{"formula": "InP", "case": "(110) film, about 10 Å thick, with As for the outermost P", "xc": "HSE06@PBE", "calculated direct gap E_g,dir [eV]": 1.638}
{"formula": "Sb4S3Se3", "sg": "P2/m, no. 10", "case": "two-dimensional (2D) nanosheet, 1L", "xc": "HSE06@PBE", "calculated direct gap E_g,dir [eV]": 1.194, "expt.": "Sb4S3Se3 (alloy, Pnma): band gap = 1.33 eV (nanostructure, optical absorption)"}